HISS+SOC run on tetragonal double perovskite strontium zinc tungstate finished: V/N = 12.3 Å³ per atom; vs experiment: Sr2ZnWO6 (Fm-3m): volume = 12.59 Å³/atom (diffraction)
HSE run on Al1 Co2 Ni1 (space group P4/mmm) finished: V/N = 11.7 Å³ per atom
optB88-vdW run on cobalt phosphosulfide (CoPS) (space group Pmn21), +1% strain applied along the [100] axis finished: V/N = 13.8 Å³ per atom
PET-OMat-S+D3(BJ) (machine-learned potential) run on Cd3 Hg1 Mg1 S5 (space group R3m) finished: V/N = 24.7 Å³ per atom
r2SCAN+rVV10 run on Ta2CoAl3 (space group R-3m), +0.5% uniaxial strain along [11-20] finished: V/N = 14.5 Å³ per atom
r²SCAN run on titanium diselenide (TiSe2) (space group Pbcn), under biaxial strain of -0.8% in the (001) plane finished: V/N = 21.8 Å³ per atom; vs experiment: unstrained TiSe2 (P-3m1): volume = 21.60 Å³/atom (diffraction)
CHGNet 0.3.0 (machine-learned potential) run on Pb1 S1 Se1 Sn1 (space group R3m), +1.6% strain applied along the [1-100] axis finished: V/N = 27.5 Å³ per atom
GGA-PBEsol run on Y3Mg2Al (space group P4/mmm) finished: V/N = 25.2 Å³ per atom
GGA-PBEsol run on ordered Ga0.25Al0.75N (space group Amm2), -1% strain applied along the [100] axis finished: V/N = 10.6 Å³ per atom
DFT-LDA run on Cu1 In1 Se3 Zn1 (space group Cm) finished: V/N = 22.7 Å³ per atom
r²SCAN run on ordered Mg0.6Hg0.4Se (space group I-4m2) finished: V/N = 27.6 Å³ per atom
PET-OMAD-S+D3(BJ) (machine-learned potential) run on copper(III) fluoride (CuF3) (space group R-3c), under biaxial strain of +2.4% in the (10-10) plane finished: V/N = 11.9 Å³ per atom
r²SCAN run on Al1 Ca3 Ga2 Nb1 O14 Si2 (space group C2), +0.5% strain applied along the [100] axis finished: V/N = 12.2 Å³ per atom
revTPSS run on Al2 Cu1 Ti1 (space group P4/mmm) finished: V/N = 14.3 Å³ per atom
SOGGA run on thallium astatide (TlAt) (space group Fm-3m) finished: V/N = 41.7 Å³ per atom
optB88-vdW run on Cu2 La1 Ni3 (space group P6/mmm), under biaxial strain of -1.2% in the (0001) plane finished: V/N = 14.8 Å³ per atom
DFT-LDA run on ordered Sn0.375Ge0.25Si0.375 (space group P3m1) finished: V/N = 25.4 Å³ per atom
HISS run on Cr1 O4 Pb2 (space group I4/mmm) finished: V/N = 13.1 Å³ per atom
r2SCAN+rVV10 run on Al5 Ni1 Y1 (space group P4/mmm) finished: V/N = 17.1 Å³ per atom
HSE run on B-vanadium pentoxide finished: V/N = 10.2 Å³ per atom; vs experiment: V2O5 (Pmmn): volume = 12.65 Å³/atom (diffraction)
r2SCAN+D4 run on Ga2AlN2P (space group Imm2), +1.5% biaxial strain in the (100) plane finished: V/N = 13.9 Å³ per atom
r²SCAN run on strontium hexafluorogermanate (SrGeF6) (space group Fm-3m) finished: V/N = 18.7 Å³ per atom
r²SCAN run on Bi1 F1 Na2 Sr1 (space group P4/mmm) finished: V/N = 24.1 Å³ per atom
r²SCAN run on As1 Ga1 In1 Sb1 (space group P4mm) finished: V/N = 26.0 Å³ per atom